Calculated properties

r²SCAN+rVV10 gives hexagonal In4 Ni3 Pd1 (P-6m2, No. 187) a shear modulus μ of 55 GPa and an elastic modulus (E) of 144 GPa.
DFT-r2SCAN predicts that AlSnSbO6 (P312) has a shear modulus μ of 121 GPa and an elastic modulus (E) of 306 GPa.
When Ba2MgMoO6 (Fm-3m) is measured, the band gap is 2.7 eV (powder, diffuse reflectance). r²SCAN+U predicts that double perovskite Ba$_{2}$MgMoO$_{6}$ has a calculated energy band gap of 2.55 eV.
DFT-r2SCAN gives tetragonal Al2 Ir1 W2 (I4/mmm, No. 139) a calculated energy band gap of 0.00 eV.